First-principles data

[r²SCAN+D3(BJ)] tetradymite-type Sb2SeTe2 (R-3m), (11-20) biaxial strain, ε = -1%: unit-cell edge length a = 4.170 Å, cell parameter along the c axis = 30.01 Å, crystal density = 6.323 g/cc, mean nearest-neighbor separation = 2.971 Å, shortest center-to-vertex distance in the Te coordination polyhedron = 2.967 Å, longest Te–X distance (X = first-shell neighbor) = 2.977 Å; vs measured: unstrained Sb2SeTe2 (R-3m): a = 4.188, c = 29.937 Å (302 K, diffraction)
[revTPSS] hexagonal AuMgP (P63/mmc): DOS within ~0.2 eV of EF = 0.200 states/eV per atom